Computed values

| Crystal | Space group | measured | Method | Remark | Calculated bandgap energy [eV] |
|---|---|---|---|---|---|
| Be5Te3Se2 | C2 | - | HSE06 hybrid DFT | - | 2.86 |
| InAlP2 | P-4m2 | Al0.5In0.5P (alloy, F-43m): smallest direct gap = 2.69 eV (film, 5 K) | HSE06 hybrid DFT | - | 2.27 |
| Pr3O4Br | Cmcm | - | r2SCAN meta-GGA | 4f levels left out | 4.44 |
| RbSr2Nb3O10 | P4/mmm | - | r2SCAN meta-GGA | - | 1.99 |
| Sr2Ti3O8 | C2/m | - | HSE06 hybrid DFT | - | 4.49 |
| Ta3Ir4Al | P4/mmm | - | r2SCAN meta-GGA | - | 0.00 |
| Y5CuS4 | I4/m | - | HSE06 hybrid DFT | - | 0.00 |
| Sc4Zr3O12 (scandium zirconate) | P-1 | - | HSE06 hybrid DFT | - | 5.82 |